Computed values

compound; symmetry; case; functional; calculated bandgap [eV]; expt.
CaIrO3; P6322; at 4 GPa; PBEsol; 0.00; CaIrO3 (post-perovskite, Cmcm) at ambient pressure: band gap 0.34 eV (resistivity)
Sn5SSe8Te; P3m1; -; LDA; 0.00; -
Pb2SeTe; -; two-dimensional crystal; GW (G0W0@r2SCAN); 1.85; -
LiH3NBr; P21; on the lattice of LiH3NI; DD-RSH-CAM; 7.66; -
Cd2Zr3O8; C2/m; -; HSE06; 4.79; -
Hg2Cd3Se5; R3m; cell parameters taken from Hg2Zn3Se5; HSE06; 0.83; -
U2BiN2; I4/mmm; +1.6% biaxial strain in the (001) plane; HSE06; 0.00; -
TaS2 (tantalum disulphide); Pa-3; -; r2SCAN+D3(BJ); 0.00; -